crystal  symmetry  system  experimental value  functional  remark  result
ScSiTe₃  #148  -  -  SevenNet-0+D3(BJ) (machine-learned potential)  -  frequency of the lowest Γ-point optical mode (negative values denote imaginary frequencies) 48.32 1/cm
Zr3PdSi3  C2/m  -  -  N12  doubtful: it includes the strain energy of another functional's geometry  formation energy -1.17 eV per atom
Co₃Fe₈MnPt₄  #99  -  -  HSEsol  -  net spin moment 2.22 μB per atom
HfNi₂Zn  #123  -  -  PET-OMat-S (machine-learned potential)  -  volume per atom 14.1 Å^3/atom
Ge₄La₃Rh₄  #71  biaxial ε_∥ = +1.5%, (001) plane  -  DFT-PBEsol  -  DOS within ~0.4 eV of E_F 0.602 states/eV per atom; strain-induced change in total energy 4.698 meV/atom; mean in-plane normal stress in the tension-positive convention 2.474 GPa
CoNiSi₂  #26  biaxial ε_∥ = +0.5%, (001) plane  -  r2SCAN+rVV10  -  calculated E_gap 0.00 eV
N₂NbO₄Sr₂Ta  #103  at a pressure of 7.5 GPa  -  DFT-PBEsol  -  CBM effective mass 0.51 mₑ
paramontroseite O₂V  #62  uniaxially strained by -1% along [001]  -  PET-OMat-S (machine-learned potential)  doubtful: it relaxed to a cell whose proportions differ from the given one's by over 8%  strain-induced change in total energy 0.293 meV/atom; stress along the uniaxial loading direction (positive for tension) -0.796 GPa
BiHRbY  #160  -  -  DFT-PBEsol  doubtful  hole conductivity effective mass (directional harmonic mean) 1.493 mₑ
LiCa2RuO6  I4/m  +1.6% uniaxial strain along [110]  -  r2SCAN+D3(BJ)-ATM  -  DOS within ~0.2 eV of E_F 0.319 states/eV per atom; spin polarization P close to the Fermi level 98.11 %; maximum site-projected spin moment 0.628 μ_B
WPtTe4  P2/m  -  -  rev-vdW-DF2  -  volume per atom 26.2 Å^3/atom
CdHg3Zn4Te8  P3m1  -  -  r2SCANh  -  volume per atom 31.7 Å^3/atom
ZrO2  P3121  -  ZrO2 (phase not stated): density 6.1 g/cm³ (structural zirconia ceramic)  DFT (r2SCAN)  -  lattice parameter a 6.212 angstrom; c 6.821 angstrom; mass density 2.692 g/cc; average nearest-neighbor distance ⟨d_NN⟩ 1.961 angstrom; shortest Zr–X distance (X any atom) 1.961 angstrom
Al₇Pd₂Y₃  #166  -  -  hybrid DFT (HSE06)  -  DOS within ~0.4 eV of E_F 0.374 states/eV per atom
monoclinic As₂Te₃  -  biaxial ε_∥ = -1.6%, (100) plane  unstrained As2Te3 (C2/m): volume 28.45 Å³/atom (diffraction)  r2SCAN+D3(BJ)  -  volume per atom 28.4 Å^3/atom
O₆ScTaTi  #163  -  -  hybrid DFT (HSE06)  -  calculated minimum direct energy gap 4.769 eV; hole conductivity effective mass (directional harmonic mean) 1.129 mₑ